Simulation summary

1. W-Ir-Pt compound W2IrPt (Pmm2), under biaxial strain of -2.25% in the (100) plane: DFT (r2SCAN) density of states N(E) averaged over approximately E_F ± 0.2 eV 0.479 states/eV per atom, average electron speed at the Fermi level 5.230 10⁵ m/s, strain energy 34.42 meV atom⁻¹, avg. in-plane stress (+ = tension) -16.77 GPa
2. magnesium cadmium zinc oxide (Mg2CdZn3O6) (P3m1), under biaxial strain of +2% in the (11-20) plane: MACE-MPA-0 (machine-learned potential) volume 10.8 Å³ per atom
3. In7P3Sb4 (R3m): DFT (PBEsol) volume 30.5 Å³ per atom
4. SiC (silicon carbide) (P3m1): EDIP (force field) elastic stiffness coefficient c44 142.2 GPa, ν_VRH 0.225, empirically predicted hardness H_V 22.98 GPa, v_L (polycrystal) 11.56 km s⁻¹, polycrystalline transverse sound velocity 6.887 km s⁻¹, Debye temperature (elastic) 1041 K [experimental value: SiC (3-layer polytype, F-43m): Debye temperature = 1110 K (calorimetric, T→0 limit from published cryogenic heat capacities); SiC (phase not stated): Poisson's ratio = 0.17 (single crystal), Knoop hardness = 2500 kgf/mm² (CVD), longitudinal speed of sound = 12000 m/s (ceramic, sintered), transverse speed of sound = 7.52 km/s (ceramic, 293 K, sintered)]
5. CdAl2S4 (cadmium thioaluminate) (Fd-3m), lattice parameters set to CdAl2Se4 values: DFT (PBEsol) calculated minimum direct band gap 1.322 eV [experimental value: CdAl2S4 (I-4): optical gap = 3.94 eV (assuming a direct transition, at 85 K, from optical transmittance and reflectance, on a single crystal)]
6. thallium lutetium sulfide (TlLuS2) (R-3m), uniaxial [0001] strain of -1%: DFT (PBE) calculated band gap 1.18 eV
7. double perovskite Cs2AgInF6 (Fm-3m): DFT (PBEsol) volume 18.3 Å³ per atom
8. ordered Si0.5Sn0.5 (Imm2), under biaxial strain of -1.2% in the (001) plane: GFN1-xTB (tight binding) volume 26.9 Å³ per atom
9. ordered WSe1.25Te0.75 (P3m1): HSE06@PBE calculated band gap 1.03 eV
10. C14 Laves phase TiFe2: WC (remark: doubtful) net magnetic moment μ 0.82 μ_B/atom
11. Zn4S3O (P3m1), under biaxial strain of +2% in the (0001) plane: MACE-MPA-0 (machine-learned potential) strain energy 5.982 meV atom⁻¹, avg. in-plane stress (+ = tension) 2.528 GPa
12. ScBP2 (P-3m1): rVV10 density of states N(E) averaged over approximately E_F ± 0.2 eV 0.266 states/eV per atom
13. ordered MgSn0.5Ge0.5O3 (Cm), under biaxial strain of +1.6% in the (100) plane: DFT (PBEsol) strain energy 3.365 meV atom⁻¹, avg. in-plane stress (+ = tension) 3.026 GPa
14. KSn2AsBr2 (P-6m2): SevenNet-l3i5 (machine-learned potential) isotropic shear modulus μ (Hill approximation) 2.84 GPa, E_VRH 8.20 GPa, elastic stiffness coefficient c11 32.11 GPa, elastic stiffness coefficient c12 19.11 GPa, elastic stiffness coefficient c13 17.06 GPa, elastic stiffness coefficient c33 41.84 GPa
15. platinum palladium nickel silicide (PtPdNi2Si4) (Pm): PET-OMat-S (machine-learned potential) volume 13.7 Å³ per atom
16. rhodium silicide (Rh3Si2) (P-3m1), under biaxial strain of -2% in the (0001) plane: DFT (r2SCAN) calculated band gap 0.00 eV
17. SrPbZrHfO6 (I-4): MACE-MPA-0+D3(BJ) (machine-learned potential) ΔH_f -3.14 eV/atom
18. ordered SrHf0.5Ti0.5O3 (Amm2), under biaxial strain of +3% in the (001) plane: PET-OMat-S+D3(BJ) (machine-learned potential) volume 13.7 Å³ per atom
19. InSbSeTe2, 2D slab: DFT (PBE) (remark: doubtful) electron affinity χ 4.40 eV
20. MgGa2GeN4 (I-4): PET-MAD-S 1.6 (machine-learned potential) ΔH_f -0.69 eV/atom
21. LiSbO2 (C2/c): DFT (PBEsol) (remark: doubtful) reciprocal of the direction-averaged inverse hole effective mass 1.093 m_0
22. MoS2 (molybdenum disulfide), 2D slab, strained +1.5% along both in-plane axes: DFT (PBEsol) strain energy 6.244 meV atom⁻¹, mean normal membrane stress (tension positive) 2.456 N/m
23. Tl2Ga2SeTe3 (Fmm2), -1% biaxial strain in the (100) plane: DFT (PBEsol) strain energy 1.115 meV atom⁻¹, avg. in-plane stress (+ = tension) -0.570 GPa
24. MoSSe, sheet: PET-OMat-S (machine-learned potential) (remark: without LO-TO splitting) highest phonon wavenumber at q = 0 (without LO–TO splitting) 432 cm⁻¹